Computed values

SiC (Pmma), at 4 GPa | GFN1-xTB (tight binding) | V/N 11.2 A^3/atom; vs experiment: SiC (R3m) at ambient pressure: volume = 10.35 Å³/atom (diffraction)
Cs2SnI6 (Fm-3m), -1% uniaxial strain along [001] | PET-OMAD-S+D3(BJ) (machine-learned potential) | V/N 39.0 A^3/atom; vs experiment: unstrained Cs2SnI6 (Fm-3m): volume = 43.67 Å³/atom (293 K, diffraction)
In$_2$Al$_2$PAs$_3$ (Cm), -0.8% uniaxial strain along [010] | GGA-PBEsol | V/N 24.6 A^3/atom
In$_2$Ga$_5$P$_7$ (R3m), +3% uniaxial strain along [1-100] | GGA-PBEsol | V/N 21.9 A^3/atom
Rb$_3$NbO$_8$ (I$\bar{4}$2m) | r²SCAN | V/N 16.7 A^3/atom
SiGe (Imm2) | GFN1-xTB (tight binding) | V/N 23.2 A^3/atom
alpha-elemental tin, -0.8% uniaxial strain along [001] | GGA-PBE | V/N 36.8 A^3/atom; vs experiment: unstrained Sn (Fd-3m): volume = 34.19 Å³/atom (diffraction)
LaVGe$_4$ (F222) | GGA-PBEsol | V/N 19.0 A^3/atom
WMo$_3$Se$_8$ (Pmm2), -0.75% biaxial strain in the (010) plane | optB88-vdW | V/N 21.2 A^3/atom
Ba$_3$Mn$_2$O$_6$ (R$\bar{3}$c) | PBE+U | V/N 15.6 A^3/atom
ZnSiSb$_2$ (P3m1), +1.2% uniaxial strain along [0001] | LDA | V/N 27.2 A^3/atom
Al$_4$PAs$_3$ (Amm2), +2.25% biaxial strain in the (001) plane | GGA-PBE | V/N 23.4 A^3/atom
WCrO$_4$ (Cmmm), +0.5% uniaxial strain along [001] | MACE-MPA-0 (machine-learned potential) (remark: doubtful: it relaxed to a cell whose proportions differ from the given one's by over 8%) | V/N 11.4 A^3/atom
L12 Pd$_3$Fe | EAM (force field) | V/N 14.0 A^3/atom
GaBNP (P3m1) | rev-vdW-DF2 | V/N 13.3 A^3/atom
NbSiCSn (Cm), at 0.5 GPa | PET-OMAD-S (machine-learned potential) | V/N 16.0 A^3/atom
InBAsSb (R3m) | GGA-PBEsol | V/N 22.7 A^3/atom
InAlO$_3$ (R$\bar{3}$c) | LDA | V/N 9.7 A^3/atom
CaTiO2S (P4/mmm) | MACE-MPA-0 (machine-learned potential) | V/N 14.8 A^3/atom
IrNiGe2 (Pmn21), +0.5% biaxial strain in the (001) plane | GGA-PBE | V/N 15.1 A^3/atom
Ge5Si (I-4m2) | GFN1-xTB (tight binding) | V/N 23.9 A^3/atom
GeSi$_2$ (C2/m), -1.5% biaxial strain in the (001) plane | PW91 | V/N 21.3 A^3/atom
PbGa (I$\bar{4}$m2) | PET-OMAD-S (machine-learned potential) | V/N 25.0 A^3/atom
Pb$_6$S$_3$Se$_2$Te (P2/m) | PET-OMat-S (machine-learned potential) | V/N 29.5 A^3/atom